orthorhombic Sn5Au3Ca2 (#36) | r²SCAN | electrons per atom (filled shells, Au 5d) 9.6 | band centre from the Fermi level (filled shells, Au 5d) -5.36 eV | electrons per atom (filled shells, Sn 5s) 1.7 | band centre from the Fermi level (filled shells, Sn 5s) -7.30 eV | electrons per atom (filled shells, Sn 5p) 2.9 | band centre from the Fermi level (filled shells, Sn 5p) -3.29 eV
monoclinic Au8Cu2Mg (#12) | r²SCAN (remark: metallic, and in good metals electrons carry most of the heat) | bulk over shear modulus 5.06 | longitudinal sound speed 3.37 km/s | transverse sound speed 1.33 km/s | mean sound speed 1.51 km/s | Debye temperature 177 K | minimum lattice thermal conductivity 0.52 W/(m K)
monoclinic K6P6O18·3H2O (#11) | r²SCAN | volume 13 Å³/atom [measured: K2P2H2O7 (P-1): volume 14.23 Å³/atom (diffraction)]
orthorhombic Ca3P2O8 (#38) | r²SCAN | formation energy -3.0 eV/atom [measured: Ca3P2O8 (phase not stated): formation enthalpy -4119 kJ/mol (298 K)]
tetragonal Rh3VLa2As4 (#115) | r²SCAN | resistivity times mean free path along worst axis 75.0 ×10⁻¹⁶ Ω m²
monoclinic Ga2Ag4La3 (#12) | r²SCAN | interband ε2 (3 eV) 6.7 | interband ε2 (5 eV) 6.3
trigonal AcScP2O8 (#164) | r2SCAN + spin-orbit coupling | valence spin splitting 0.00 meV | valence spin splitting coefficient α 0.00 eV Å | conduction spin splitting 0.00 meV | conduction spin splitting coefficient α 0.00 eV Å
Zr6Ru5Zn (Immm) | r²SCAN | reflectance (450 nm) 48 % | reflectance (550 nm) 50 % | reflectance (633 nm) 53 % | reflectance (650 nm) 53 %
Y3Mg3CuZnAl (P-6) | r²SCAN | mean Bader charge (Y) 1.47 e | mean Bader charge (Mg) 1.25 e | mean Bader charge (Cu) -3.07 e | mean Bader charge (Zn) -2.46 e | mean Bader charge (Al) -2.64 e
orthorhombic ZnRbCl3 (#36) | r2SCAN + spin-orbit coupling | r2SCAN gap with the coupling 5.03 eV
tetragonal CrNb3Ta4 (#123) | r²SCAN | states at the Fermi level per eV per atom of its element (Ta 5d) 0.91 | states at the Fermi level per eV per atom of its element (Nb 4d) 1.07 | states at the Fermi level per eV per atom of its element (Cr 3d) 1.20
tetragonal GaNi5P (#123) | r²SCAN | elastic constant (C11) 313 GPa | elastic constant (C12) 161 GPa | elastic constant (C13) 150 GPa | elastic constant (C33) 319 GPa | elastic constant (C44) 111 GPa | elastic constant (C66) 121 GPa